r²SCAN gives beta-SbO2 [C2/c] (remark: doubtful: it includes the strain energy of another functional's geometry) an E$_{form}$ of -1.57 eV per atom. When Sb2O4 (phase not stated) is measured, the formation enthalpy is -907.5 kJ/mol, or -1.568 eV/atom (298 K).

GGA-PBEsol predicts that an yttrium substitutional on lanthanum in rock-salt lanthanum monotelluride (1 in 16) has an average DOS within approximately ±0.4 eV of the Fermi level of 0.711 states/eV per atom.

GGA-PBEsol predicts that HfSnS4 [P21] has a unit-cell parameter a of 6.266 angstrom, a b of 6.056 angstrom and a c of 6.755 angstrom.

GGA-PBEsol predicts that WTi$_2$VO$_8$ [C222] has an average DOS within approximately ±0.4 eV of the Fermi level of 0.481 states/eV per atom, a DOS spin polarization near E$_F$ of 40.16 % and a largest local spin magnetic moment μ$_{spin}$ of 1.652 μ_B.

GGA-PBE gives RhNiPb$_4$ [I422] a single-crystal elastic constant C33 of 115.1 GPa, a single-crystal elastic constant C44 of 20.93 GPa, an isotropic Poisson ratio (VRH) of 0.334, a longitudinal wave velocity of the polycrystalline aggregate of 3.003 km s⁻¹, a S-wave velocity of the polycrystalline material of 1.498 km s⁻¹ and an elastic-constant Debye temperature T$_D$ of 177.1 K.

GGA-PBE gives thortveitite-type yttrium disilicate an average distance between Y and its 6 nearest neighbours of 2.285 angstrom.

r²SCAN gives a sulfur substitutional on phosphorus (next to 2 P) in HgP$_4$ [P2$_1$/c] (1 in 24) a unit-cell parameter a of 5.563 angstrom, a b of 5.233 angstrom, a c of 7.790 angstrom, an average distance from the dopant site to its 2 nearest neighbors of 2.198 angstrom and a ΔV/V (per-atom volumes) of 0.185 %.

PET-OMat-S (machine-learned potential) gives a hafnium substitutional on niobium in sulvanite-type copper niobium selenide (1 in 4) a substitutional energy of -0.58 eV.

r2SCAN+D3(BJ) gives an ultrathin sheet of ordered Sn$_{0.5}$Ge$_{0.5}$Se$_2$ an E$_{vac}$ − E$_{VBM}$ of 6.12 eV.

LDA predicts that the (001) surface of monoclinic zirconia (5.2 Å film) has an EA of 3.77 eV. When ZrO2 (phase not stated) is measured, the electron affinity is 2.4 eV.

GGA-PBEsol predicts that a molybdenum substitutional on vanadium in NbVO$_5$ [Pnma] (1 in 4) (remark: doubtful) has a substitutional energy of 1.57 eV.

LDA predicts that the (11$\bar{2}$0) surface of In$_3$Ga$_2$P$_3$As$_2$ [R3m] (8.2 Å film) (remark: doubtful: it includes the strain energy of another functional's geometry) has a surface energy of 0.71 J m⁻².

GGA-PBEsol gives the (10$\bar{1}$0) surface of TiTaC$_2$ [R$\bar{3}$m] (5.4 Å film) an average DOS within approximately ±0.2 eV of the Fermi level of 0.641 states/eV per atom.

GGA-PBEsol gives In$_3$Ga$_2$AlAs$_3$N$_3$ [P3m1] a ρ of 5.737 g/cm^3, an average nearest-neighbor distance of 2.158 angstrom, a unit-cell parameter a of 3.720 angstrom, a c of 37.55 angstrom, an average distance between As and its 4 nearest neighbours of 2.460 angstrom and an average distance between N and its 4 nearest neighbours of 2.169 angstrom.

rev-vdW-DF2 gives a sheet of TaTi2Se6 [C2/m] (2 layers) an average DOS within approximately ±0.2 eV of the Fermi level of 0.455 states/eV per atom.

HSE06+D3(BJ) gives the (11-20) surface of BaAgAs [P63/mmc] (6.8 Å film) an EA of 3.40 eV.

HSE06 gives the (001) surface of α-cristobalite SiO2 [P41212] (8.6 Å film) a calculated smallest valence-to-conduction band gap at the same k-point of 5.495 eV. Measurements on bulk SiO2 (P42/mnm) find an optical gap of 8.75 eV (single crystal, 290 K, optical absorption threshold).

GGA-PBEsol predicts that the (110) surface of LiPd$_2$Cu [Fm$\bar{3}$m] (6.4 Å film) has a work function φ of 4.47 eV.

SCAN gives a molybdenum substitutional on vanadium in half-Heusler VCoSb (1 in 8) an average DOS within approximately ±0.4 eV of the Fermi level of 0.826 states/eV per atom, a DOS spin polarization near E$_F$ of 90.13 %, a total spin moment per cell of 9.037 μ_B and a largest local spin magnetic moment μ$_{spin}$ of 1.737 μ_B.

optB88-vdW predicts that Hf2VC3 [Immm] has an average DOS within approximately ±0.4 eV of the Fermi level of 0.345 states/eV per atom.

GGA-PBE predicts that the neutral silicon vacancy in TaTiSi$_2$ [Cmmm] (32-atom cell) has an average outward relaxation of the first-neighbor shell around the defect of -0.049 angstrom and a maximum change in position of a host atom of 0.195 angstrom.

GGA-PBEsol gives AlGaN2 [P3m1] an average volume per atom of 10.9 Å³ per atom.

PET-OMat-S (machine-learned potential) predicts that rhombohedral perovskite cesium germanium bromide has an E$_{form}$ of -1.27 eV per atom.

GLLB-SC gives ZnPS$_3$ [C2/m] an electron effective mass of 0.32 m₀.